Calculated properties

[PBEsol] LiBiO3 (space group R-3c), (11-20) surface, 5.4 Å film: surface energy γ = 1.04 J m⁻²
[PBEsol] In₂GaAs₂Sb (space group #44) (remark: doubtful: it includes the strain energy of another functional's geometry): E_form = -0.17 eV/atom
[r2SCAN] Pb2Cd2SSe3 (space group Pm) (remark: doubtful: it includes the strain energy of another functional's geometry): E_form = -0.66 eV/atom
[r2SCAN] Si₃C (space group #31): DOS within ~0.2 eV of EF = 0.090 states/eV per atom
[BLYP] HfReSi (space group #189): DOS within ~0.4 eV of EF = 0.294 states/eV per atom
[PET-OMat-S (machine-learned potential)] hafnium germanate (space group #88), Nb-for-Hf substitution (NbHf), 1-in-4 replacement: energy of substitution = 3.88 eV
[PBEsol] W₂MoS₄Se₂, neutral vacancy on the S sublattice (VS) (site 2 of 4) in a sheet, 27-atom simulation cell: thickness between the outermost atoms = 3.289 Å, mean radial displacement of the defect's first coordination shell (positive outward) = -0.027 Å, maximum displacement of a host atom from its unrelaxed position = 0.075 Å
[EAM (force field)] CoPtNi(11-20) slab (space group #156), slab thickness = 3.9 Å: surface energy γ = 2.56 J m⁻²
[PBE] hexagonal-diamond Ge (space group P63/mmc), (11-20) surface, 4.1 Å film, hydrogen-capped: slab thickness between the outermost non-H nuclei = 1.930 Å, shortest distance between non-H atoms = 2.450 Å
[vdW-DF-cx] ZrW₃O₈ (space group #1): DOS within ~0.4 eV of EF = 0.407 states/eV per atom
[PBEsol] Zr₂NbN₃(010) slab (space group #71), slab thickness = 9.1 Å: electron work function = 2.72 eV
[PW91] tetragonal tungsten disilicide(001) slab, slab thickness = 7.8 Å: DOS within ~0.2 eV of EF = 0.602 states/eV per atom
[PBEsol] VMo₂GeSi₅ (space group #8): volume per atom = 13.3 Å³ per atom
[LDA] lead sulfite(010) slab (space group #11), slab thickness = 10.6 Å (remark: doubtful: it includes the strain energy of another functional's geometry): surface energy γ = 0.48 J m⁻²
[PBE] W3SiGe5 (space group Fmm2), (010) surface, 7.1 Å film: electron work function = 4.38 eV
[RPBE+D3] beta-cristobalite silica(110) slab (space group #122), slab thickness = 5.3 Å: ionisation energy = 7.07 eV; vs experiment: SiO2 (amorphous): ionisation energy = 9.4 eV
[PBE] cubic boron nitride(110) slab, slab thickness = 16.7 Å: calculated smallest direct gap = 3.011 eV; vs experiment: BN (hexagonal (layered), P63/mmc): smallest direct gap = 6.42 eV (film, 300 K, photocurrent excitation spectroscopy)
[PET-OMat-S (machine-learned potential)] ZrTiSi₂(100) slab (space group #31), slab thickness = 5.6 Å: surface energy γ = 1.79 J m⁻²
[PBEsol] CdIn(110) slab (space group #129), slab thickness = 6.7 Å: electron work function = 4.17 eV
[revPBE+D3(BJ)] PbGeC₂ (space group #115), neutral interstitial H atom (Hᵢ), supercell size: 32 atoms, reference: pure elements (remark: doubtful: it includes the strain energy of another functional's geometry): formation energy E_f = 1.43 eV
[LDA] IrSbS(110) slab (space group #31), slab thickness = 12.1 Å: electron affinity χ = 4.83 eV
[PBE] In₃PAsSb(11-20) slab (space group #156), slab thickness = 8.9 Å: surface energy γ = 0.37 J m⁻²
[PBEsol] Al4P3As (space group Amm2), neutral Cu interstitial, 32-atom cell, from the pure elements: formation energy E_f = 1.59 eV
[PBEsol+D3] In2PAs (space group R3m), (11-20) surface, 10.6 Å film: calculated smallest direct gap = 0.941 eV
[PBEsol] Cu₃In₂AlO₆ (space group #12), Zn-for-In substitution (ZnIn), 1-in-6 replacement: lattice parameter along the a axis = 11.54 Å, cell length b = 3.100 Å, unit cell dimension c = 9.339 Å, avg. dopant–NN distance (6 neighbors) = 2.111 Å, volume change per atom = -1.952 %
[MACE-MPA-0+D3(BJ) (machine-learned potential)] InGaAl₂O₆ (space group #8): B0 = 148 GPa
[PBE] Sr₃CaPb₁₂ (space group #229): volume per atom = 31.9 Å³ per atom
[PBE] Hf₂ZrTiO₈ (space group #12), neutral vacancy on the Hf sublattice (VHf), 36-atom simulation cell (remark: doubtful: the moment doesn't fit the electron count, so bands are partly filled on this k-mesh): total spin magnetic moment of the cell = 2.677 μ_B, maximum site-projected spin moment = 0.451 μ_B
[PBEsol] hafnium silicate (space group #141) (remark: doubtful): lattice parameter along the a axis = 6.562 Å; vs experiment: a = 6.573 Å (zircon type (hafnon), synthetic)
[r2SCAN] Ag2In (space group R3m), (11-20) surface, 7.6 Å film (remark: doubtful: it includes the strain energy of another functional's geometry): surface energy γ = 0.60 J m⁻²
[r2SCAN] Ge₄Si (space group #12): lattice parameter along the a axis = 13.18 Å, cell length b = 3.979 Å, unit cell dimension c = 9.730 Å, cell angle beta (conventional cell) = 119.6 °
[vdW-DF] tetragonal barium titanate, neutral vacancy on the Ba sublattice (VBa), 30-atom simulation cell (remark: doubtful: the moment doesn't fit the electron count, so bands are partly filled on this k-mesh): total spin magnetic moment of the cell = 1.478 μ_B, maximum site-projected spin moment = 0.144 μ_B